Simulation summary

Pt3NiGe2Si2 [Pm], -4.5% biaxial strain in the (001) plane by PBEsol -> atomic volume 14.2 Å^3/atom
rocksalt tantalum carbide [Fm3̄m], -1% uniaxial strain along [111] by PBEsol -> atomic volume 10.9 Å^3/atom [experiment: unstrained TaC (Fm-3m): volume = 11.04 Å³/atom (diffraction)]
zincblende gallium arsenide [F4̄3m] by r2SCAN+rVV10 -> atomic volume 22.5 Å^3/atom [experiment: volume = 22.59 Å³/atom (diffraction)]
Ta3VO8 [P2/m], -1% biaxial strain in the (001) plane by PBE -> atomic volume 11.6 Å^3/atom
Ga₈Te₃Se₃S₂ [Pm] by PBE+D3(BJ) -> atomic volume 25.9 Å^3/atom
TiCo [Pm-3m] by PET-OMat-S (machine-learned potential) -> atomic volume 13.3 Å^3/atom
Cr₃CuN (chromium copper nitride) [Pm3̄m] by r2SCAN (remark: doubtful: a missing or small moment may come from starting with too little spin, or none) -> atomic volume 10.6 Å^3/atom
ordered In₀.₅Ga₀.₅Te [C2/m] by MACE-MPA-0 (machine-learned potential) -> atomic volume 28.4 Å^3/atom
Ge3Si3N8 [R3] by PBEsol -> atomic volume 10.6 Å^3/atom
InGa3Al2N6 [Cm], +1% uniaxial strain along [010] by PBEsol -> atomic volume 11.7 Å^3/atom
In₂YAl₃N₆ (indium yttrium aluminum nitride) [Cm], -1% biaxial strain in the (001) plane by PBEsol -> atomic volume 12.9 Å^3/atom
ZrAg [R-3m] by LDA -> atomic volume 18.6 Å^3/atom [experiment: ZrAg (P4/nmm): volume = 19.85 Å³/atom (diffraction)]
Ga2AlPAs2 [P3m1] by MACE-MPA-0 (machine-learned potential) -> atomic volume 22.6 Å^3/atom
GdSm3Co14C6 [P6/mmm] by PBE+U -> atomic volume 11.4 Å^3/atom
Fe-Pd-Pt compound FePd₂Pt [Pmmm], -1.6% uniaxial strain along [010] by SevenNet-l3i5 (machine-learned potential) -> atomic volume 14.6 Å^3/atom
HfZrSi₂O₈ [I4̄m2] by PBE -> atomic volume 11.0 Å^3/atom
TiWN [Cm] by r2SCAN -> atomic volume 12.1 Å^3/atom
LuF3 [P-3m1] by PBEsol (remark: doubtful) -> atomic volume 13.2 Å^3/atom
Ba₂TiNbO₆ (barium titanium niobium oxide) [P4/mmm] by vdW-DF-cx -> atomic volume 13.2 Å^3/atom
scandium chloride [R3̄], +4.5% biaxial strain in the (0001) plane by r2SCAN+rVV10 -> atomic volume 27.5 Å^3/atom [experiment: unstrained ScCl3 (R-3): volume = 26.11 Å³/atom (293 K, diffraction)]
Mg₃AsBi [Cmme], at 2 GPa by PBE -> atomic volume 26.0 Å^3/atom
HfZrTi2Si8 [Cm], +1% biaxial strain in the (001) plane by PBE -> atomic volume 15.7 Å^3/atom
kesterite CZTSe, at 2 GPa by PW91+U -> atomic volume 23.1 Å^3/atom [experiment: Cu2ZnSnSe4 (I-42m) at ambient pressure: volume = 22.93 Å³/atom (diffraction)]
B2 cobalt monosilicide by r2SCAN -> atomic volume 10.5 Å^3/atom